{"formula": "Li3GeC2", "sg": "Imm2", "xc": "HSE06@PBE", "calculated lowest direct band-gap energy E_dir [eV]": 1.812}
{"formula": "monoclinic Sc4HfZrSi2O14", "sg": "Cm, #8", "xc": "HSEsol", "calculated lowest direct band-gap energy E_dir [eV]": 6.678}
{"formula": "Pb3HfTi2O9", "sg": "P4/mmm", "xc": "HSE06", "remark": "doubtful: the step to a band edge, which was taken from another method's bands, may not hold here", "calculated lowest direct band-gap energy E_dir [eV]": 2.987}
{"formula": "MnAl2O4 spinel", "sg": "Fd-3m, #227", "xc": "LDA", "calculated lowest direct band-gap energy E_dir [eV]": 2.189}
{"formula": "rhombohedral strontium hafnium oxide SrHfO3", "sg": "R3m, #160", "xc": "HSE06", "calculated lowest direct band-gap energy E_dir [eV]": 5.725, "observed": "SrHfO3 (Pnma): band gap 6.1 eV (film, spectroscopic ellipsometry)"}
{"formula": "WMoS2Se2", "case": "freestanding sheet", "xc": "HSE06", "calculated lowest direct band-gap energy E_dir [eV]": 1.980}
{"formula": "trigonal magnesium lead zinc telluride MgPb2Zn5Te8", "sg": "P3m1, #156", "xc": "HSE06@PBE", "calculated lowest direct band-gap energy E_dir [eV]": 1.788}
{"formula": "tetragonal barium zirconium hafnium oxide Ba2ZrHfO6", "sg": "P4/mmm, #123", "case": "at the lattice parameters of Ba2ZrTiO6", "xc": "HSE06", "calculated lowest direct band-gap energy E_dir [eV]": 5.084}